Simulation summary

Formula  Space group  observed  Method  Remark  Result
Ta5MoN6  Pmm2  -  PET-OMAD-S (machine-learned potential)  -  formation energy -1.23 eV/atom
YTiFe2Co2  Imm2  -  DFT-PBE  doubtful  formation energy -0.17 eV/atom
cubic ZrN  -  formation enthalpy = -365.3 kJ/mol (298 K, NIST-JANAF thermochemical tables)  optB86b-vdW  doubtful: it includes the strain energy of another functional's geometry  formation energy -1.99 eV/atom
CaCoOS  Cmcm  -  MACE-MPA-0 (machine-learned potential)  -  lowest optical phonon at the zone centre (negative if imaginary) -108.6 cm⁻¹